Simulation summary

Formula, Space group, System, expt., Functional, Remark, Result
Al-Ni compound Al3Ni2, "R-3m, #166", -, -, EAM (force field), doubtful: it relaxed to a cell whose proportions differ from the given one's by over 8%, average volume per atom 14.4 A^3/atom
rhombohedral perovskite LaAlO3, -, -, -, r2SCAN, doubtful: it includes the strain energy of another functional's geometry, energy per atom referenced to the I4/mcm structure -0.040 meV per atom
aluminum bismuth oxide (AlBiO3), "R-3, #148", "(0001) in-plane biaxial strain of +2.4%, no out-of-plane cell relaxation", -, PBEsol+D3, doubtful: it relaxed to a cell whose proportions differ from the given one's by over 8%, computed lowest direct band-gap energy E_dir 2.682 eV
CaCu5-type LaCu5, -, -, -, r2SCAN, -, electronic density of states near the Fermi level (within about 0.2 eV) 0.656 states/eV per atom
ordered Zr0.5Ti0.5H, "Pmmm, #47", +3% [010] uniaxial strain, -, RPBE, -, electronic density of states near the Fermi level (within about 0.2 eV) 0.633 states/eV per atom; ⟨v_F⟩ 2.653 10⁵ m/s; strain energy 3.947 meV per atom; uniaxial normal stress (compression negative) 3.245 GPa
In2AlP2Sb, "Imm2, #44", -, -, GW (G0W0@PBEsol), -, computed lowest direct band-gap energy E_dir 0.873 eV
tantalum tungsten molybdenum selenide (TaWMo2Se8), "Pmm2, #25", -, -, PBE+D3(BJ), -, average volume per atom 20.1 A^3/atom
ordered Cd0.5Zn0.5S, "P3m1, #156", "(0001) in-plane biaxial strain of +3%, no out-of-plane cell relaxation", -, PET-OMat-S (machine-learned potential), -, strain energy 16.01 meV per atom; average in-plane stress (tensile positive) 3.462 GPa
lanthanum scandium oxide (LaScO3), "C2/m, #12", under an applied pressure of 12 GPa, LaScO3 (Pnma) at ambient pressure: volume = 13.31 Å³/atom (diffraction), PET-OMAD-S (machine-learned potential), -, average volume per atom 12.7 A^3/atom
Ti-Ta-Mo compound TiTaMo4, "P2/m, #10", -, -, r2SCAN, -, smallest first-neighbour distance of titanium 2.730 Å; longest center-to-vertex distance in the Ti coordination polyhedron 3.146 Å
W3GeSi5, "Cm, #8", -, -, PBE, doubtful, electronic density of states near the Fermi level (within about 0.2 eV) 0.116 states/eV per atom
AlB5N3P3, "Amm2, #38", -, -, r²SCAN+rVV10, -, average volume per atom 12.5 A^3/atom